How well do first-principles methods describe RbYbSe2 (R-3m)?

Lattice constant c. Calculations give 23.81 Å with hybrid DFT (HSE06) and 23.56 Å with DFT (PBEsol). Measurements give 23.643 Å (single crystal, 200 K, single-crystal X-ray diffraction).

Lattice constant a. Calculations give 4.105 Å with DFT (PBEsol). In the lab it is 4.137 Å (single crystal, 200 K, single-crystal X-ray diffraction).